When zinc-blende InP [F-43m] (-2% biaxial strain in the (001) plane) is calculated with PET-OMat-S+D3(BJ) (machine-learned potential), the cell volume per atom is 25.1 Å³ per atom. Experiment gives unstrained InP (F-43m) a volume of 25.41 Å³/atom (diffraction).

When ordered W0.5Mo0.5Si2 [P2, No. 3] ((100)-plane biaxial strain: +1.5%) is calculated with AM05, the cell volume per atom is 13.5 Å³ per atom.